First-principles data

crystal  symmetry  system  experimental value  functional  remark  result
LiCNS  Pnma  -  -  HSE06  -  computed widest gap near the Fermi level 4.716 eV; computed gap between filled and empty levels 4.716 eV
InRhF6  R-3  -  -  r2SCAN  -  computed widest gap near the Fermi level 2.168 eV; computed gap between filled and empty levels 2.168 eV
In8TeS2Se5  P3m1  -  -  r2SCAN+D3(BJ)  -  computed widest gap near the Fermi level 0.626 eV; computed gap between filled and empty levels 0.626 eV
Mg2SiO4  Fd-3m  substitutional Pt on the Mg site, 1 in 16  undoped Mg2SiO4 (Pnma): optical gap 8.4 eV (optical absorption and reflectivity)  HISS  -  computed widest gap near the Fermi level 4.275 eV; computed gap between filled and empty levels 4.275 eV; net spin moment of the cell 2 μB; largest spin moment on one atom 1.394 μB
Sr3AsSb  Pmmn  substitutional S on the As site, 1 in 6  -  HSE06  doubtful: a hybrid seldom loses a moment, so this one has probably kept a false state from its start  computed widest gap near the Fermi level 1.293 eV; computed gap between filled and empty levels 0.000 eV; net spin moment of the cell 0.000 μB; largest spin moment on one atom 0.000 μB
Zn2MgSe2Te  P21  -  -  HSE06@PBE  -  computed widest gap near the Fermi level 1.927 eV; computed gap between filled and empty levels 1.927 eV
Zn2MgS3  Pmn21  substitutional P on the S site (next to 1 Mg and 3 Zn), 1 in 12  -  r2SCAN  doubtful: the moment doesn't fit the electron count, so bands are partly filled on this k-mesh  computed widest gap near the Fermi level 2.472 eV; computed gap between filled and empty levels 0.000 eV
Sr3BaS4  Cmmm  substitutional Cl on the S site (next to 2 Ba and 4 Sr), 1 in 16  -  PBEsol+D3(BJ)  -  computed widest gap near the Fermi level 2.295 eV; computed gap between filled and empty levels 0.000 eV
PbSrTeO6  P312  neutral H at an interstitial site, 27-atom cell  -  HSE06  doubtful: a missing or small moment may come from starting with too little spin, or none  computed widest gap near the Fermi level 2.537 eV; computed gap between filled and empty levels 0.000 eV
VMgO3  Cmcm  substitutional N on the O site (2-fold site), 1 in 24  -  mBEEF  doubtful  computed widest gap near the Fermi level 1.444 eV
PdGeS3  C2/m  -  -  r2SCAN+rVV10  -  computed widest gap near the Fermi level 1.324 eV; computed gap between filled and empty levels 1.324 eV
Zn7S5Se2  Imm2  neutral Se vacancy, 28-atom cell  -  HSE06  -  computed widest gap near the Fermi level 2.436 eV; computed gap between filled and empty levels 2.436 eV